Within r²SCAN, MoGeO$_4$ [I4$_1$md] is found to have an a-axis length of 6.394 angstrom, a unit-cell parameter c of 6.098 angstrom, a density ρ of 6.195 g/cc, a mean distance to the closest neighbouring atom of 1.909 angstrom and a minimum distance between any two atoms of 1.896 angstrom. Within r²SCAN, NiTiHf$_2$ [P4/mmm] is found to have an a-axis length of 3.122 angstrom, a unit-cell parameter c of 7.203 angstrom, a density ρ of 10.97 g/cc, a mean distance to the closest neighbouring atom of 2.794 angstrom and a mean interatomic distance between hafnium and its 13 nearest neighbouring atoms of 2.964 angstrom. Within HSE06, Pb incorporated on the Ba sublattice in UBaO$_4$ [Pbcm] (1 out of 4) is found to have an a-axis length of 5.765 angstrom, a b of 8.097 angstrom, a unit-cell parameter c of 8.246 angstrom, a mean dopant–neighbour distance over the 9 closest atoms of 2.862 angstrom and a change in average atomic volume of -0.493 %. Se incorporated on the O sublattice (site 1 of 2) in PbZrCa$_2$O$_6$ [R3] (1 out of 24) was studied in HSE06, where its a-axis length equals 5.768 angstrom, its unit-cell parameter c equals 14.73 angstrom, its mean dopant–neighbour distance over the 4 closest atoms equals 2.622 angstrom and its change in average atomic volume equals 3.628 %. Zn incorporated on the Ni sublattice in Heusler AlNi$_2$Sc (1 out of 16) was studied in r²SCAN, where its a-axis length equals 6.028 angstrom, its mean dopant–neighbour distance over the 8 closest atoms equals 2.660 angstrom and its change in average atomic volume equals 1.026 %. Within r²SCAN, Lu substituting for Ti (site 2 of 2) in D024 TiPt3 [P63/mmc] (1 in 8) is found to have an a-axis length of 5.577 angstrom, a unit-cell parameter c of 9.066 angstrom, a mean dopant–neighbour distance over the 12 closest atoms of 2.826 angstrom and a change in average atomic volume of 1.257 %. Co incorporated on the Bi sublattice in Bi$_2$Si$_3$O$_9$ [P6$_3$/m] (1 out of 4) was studied in r²SCAN, where its a-axis length equals 6.831 angstrom, its unit-cell parameter c equals 9.506 angstrom, its mean dopant–neighbour distance over the 3 closest atoms equals 1.806 angstrom and its change in average atomic volume equals -0.262 %. The Cd_In defect (site 2 of 4) in Al1 Ga1 In4 Sb6 [Pmm2, #25] (1-in-8 replacement) was studied in r²SCAN, where its a-axis length equals 5.559 angstrom, its b equals 5.852 angstrom, its unit-cell parameter c equals 9.605 angstrom, its mean dopant–neighbour distance over the 8 closest atoms equals 3.159 angstrom and its change in average atomic volume equals -0.622 %. Within r²SCAN, GaInSc$_4$N$_6$ [Pmm2] is found to have an a-axis length of 3.173 angstrom, a b of 4.529 angstrom and a unit-cell parameter c of 9.500 angstrom. Within r²SCAN, In substituting for Zr (6-fold site) in Zr3AlC2 MAX phase [P63/mmc] (1 in 18) is found to have an a-axis length of 3.342 angstrom, a unit-cell parameter c of 19.93 angstrom, a mean dopant–neighbour distance over the 6 closest atoms of 2.467 angstrom and a change in average atomic volume of 0.411 %. Within r²SCAN, Al$_3$Ga$_3$P$_5$As [P2] is found to have an a-axis length of 5.505 angstrom, a b of 5.499 angstrom and a unit-cell parameter c of 8.691 angstrom. double perovskite TiNiLa$_2$O$_6$ was studied in HSE06, where its a-axis length equals 5.527 angstrom, its b equals 5.585 angstrom, its unit-cell parameter c equals 9.582 angstrom, its density ρ equals 6.601 g/cc, its mean distance to the closest neighbouring atom equals 2.051 angstrom and its β angle of the conventional unit cell equals 125.2 deg. Sn$_2$AlY [P4/mmm] was studied in r²SCAN, where its a-axis length equals 4.597 angstrom and its unit-cell parameter c equals 4.479 angstrom. Within r²SCAN, a substitutional Cd impurity (site 1 of 2) in Zn [R-3m] (doped with 3.7% cadmium) (remark: doubtful: the k-mesh, or the interpolation on it, may be too coarse) is found to have an a-axis length of 2.603 angstrom, a unit-cell parameter c of 22.93 angstrom, a mean dopant–neighbour distance over the 12 closest atoms of 2.865 angstrom and a change in average atomic volume of 5.251 %. Hf incorporated on the Cu sublattice (site 1 of 2) in kesterite-type SnZnCu$_2$S$_4$ (1 out of 8) was studied in r²SCAN, where its a-axis length equals 5.488 angstrom, its unit-cell parameter c equals 11.03 angstrom, its mean dopant–neighbour distance over the 4 closest atoms equals 2.404 angstrom and its change in average atomic volume equals 4.804 %. Au incorporated on the Pd sublattice (12-fold site) in Pd$_3$SrP [C2/m] (1 out of 18) was studied in r²SCAN, where its a-axis length equals 8.420 angstrom, its b equals 8.402 angstrom, its unit-cell parameter c equals 5.292 angstrom, its mean dopant–neighbour distance over the 2 closest atoms equals 2.440 angstrom and its change in average atomic volume equals 0.815 %. Gd incorporated on the La sublattice in delafossite CuLaO$_2$ [R-3m] (1 out of 13) was studied in GGA-PBEsol, where its a-axis length equals 3.806 angstrom, its unit-cell parameter c equals 16.77 angstrom, its mean dopant–neighbour distance over the 6 closest atoms equals 2.330 angstrom and its change in average atomic volume equals -0.887 %. Na incorporated on the In sublattice in orthorhombic VInO$_4$ (1 out of 6) was studied in HSE06, where its a-axis length equals 5.657 angstrom, its b equals 8.721 angstrom, its unit-cell parameter c equals 6.761 angstrom, its mean dopant–neighbour distance over the 6 closest atoms equals 2.405 angstrom and its change in average atomic volume equals 1.970 %. Within r²SCAN, AuNiAg$_2$ [Cmmm] is found to have an a-axis length of 3.989 angstrom, a b of 3.997 angstrom, a unit-cell parameter c of 7.806 angstrom, a density ρ of 12.58 g/cc, a mean distance to the closest neighbouring atom of 2.698 angstrom and a mean interatomic distance between nickel and its 12 nearest neighbouring atoms of 2.713 angstrom. Within r²SCAN, O incorporated on the N sublattice (site 1 of 3) in AlGa$_3$N$_3$P [Pm] (1 out of 12) is found to have an a-axis length of 5.477 angstrom, a b of 3.340 angstrom, a unit-cell parameter c of 5.756 angstrom, a mean dopant–neighbour distance over the 4 closest atoms of 2.046 angstrom and a change in average atomic volume of 0.658 %. Within r²SCAN, Cu$_4$TiHf$_2$Si$_4$ [C2/m] is found to have an a-axis length of 7.369 angstrom, a b of 12.85 angstrom and a unit-cell parameter c of 3.892 angstrom. Within r²SCAN, ordered RhZn$_2$Ge$_{0.5}$Si$_{0.5}$ [P-6m2] is found to have an a-axis length of 4.082 angstrom and a unit-cell parameter c of 8.205 angstrom. Within rVV10, As incorporated on the Se sublattice in ordered GeS$_{0.5}$Se$_{0.5}$ [P3m1] (1 out of 9) is found to have an a-axis length of 3.762 angstrom, a unit-cell parameter c of 7.929 angstrom, a mean dopant–neighbour distance over the 3 closest atoms of 2.576 angstrom and a change in average atomic volume of -1.193 %. Within r²SCAN+D3(BJ), Ga4Se3S [Cm] is found to have an a-axis length of 16.05 angstrom, a b of 3.712 angstrom, a unit-cell parameter c of 6.422 angstrom, a density ρ of 4.795 g/cc, a mean distance to the closest neighbouring atom of 2.405 angstrom and a β angle of the conventional unit cell of 97.54 deg. Within r²SCAN, GaCuV$_2$ [P2$_1$/m] is found to have an a-axis length of 3.983 angstrom, a b of 3.161 angstrom, a unit-cell parameter c of 8.370 angstrom, a density ρ of 7.417 g/cc, a mean distance to the closest neighbouring atom of 2.541 angstrom and a β angle of the conventional unit cell of 92.42 deg. Within HSE06, P substituting for N (2-fold site) in AgC2N2H4S [P-1] (1 in 12) is found to have an a-axis length of 6.164 angstrom, a b of 7.008 angstrom, a unit-cell parameter c of 7.436 angstrom, an avg. dopant–NN distance of 1.585 angstrom and a change in average atomic volume of 5.695 %. In substituting for Ca in CaCrF5 [C2/c] (1 in 4) was studied in r²SCAN, where its a-axis length equals 8.933 angstrom, its b equals 6.407 angstrom, its unit-cell parameter c equals 7.605 angstrom, its mean dopant–neighbour distance over the 7 closest atoms equals 2.171 angstrom and its change in average atomic volume equals -0.251 %. Within r²SCAN, Pd incorporated on the Ir sublattice (site 1 of 2) in IrBa [P6$_3$/mmc] (1 out of 16) is found to have an a-axis length of 4.407 angstrom, a unit-cell parameter c of 18.05 angstrom, a mean dopant–neighbour distance over the 3 closest atoms of 2.681 angstrom and a change in average atomic volume of 0.454 %. Mo incorporated on the Ta sublattice in cubic Laves phase Cr$_2$Ta (doped with 25% molybdenum) was studied in r²SCAN, where its a-axis length equals 6.863 angstrom, its mean dopant–neighbour distance over the 16 closest atoms equals 2.873 angstrom and its change in average atomic volume equals -1.328 %. In experiments on ErBi2O4I (P4/mmm), a = 3.89, c = 9.554 Å (diffraction). ErBi2O4I [P4/mmm] was studied in GGA-PBEsol, where its a-axis length equals 3.877 angstrom and its unit-cell parameter c equals 9.516 angstrom. When Cs2SnCl2I2 (I4/mmm) is measured, a = 5.59, b = 5.59, c = 18.898 Å (single crystal, 293 K, single-crystal X-ray diffraction). Within HSE06, Cs2SnCl2I2 [I4/mmm] is found to have an a-axis length of 5.640 angstrom, a unit-cell parameter c of 19.31 angstrom, a density ρ of 3.834 g/cc, a mean distance to the closest neighbouring atom of 3.200 angstrom and a mean interatomic distance between chlorine and its 2 nearest neighbouring atoms of 2.820 angstrom. Within r²SCAN, Cl incorporated on the O sublattice (3-fold site) in Ni$_4$MgO$_8$ [R-3m] (1 out of 16) (remark: not the ground state) is found to have an a-axis length of 5.717 angstrom, a unit-cell parameter c of 14.56 angstrom, a mean dopant–neighbour distance over the 3 closest atoms of 2.305 angstrom and a change in average atomic volume of 2.177 %.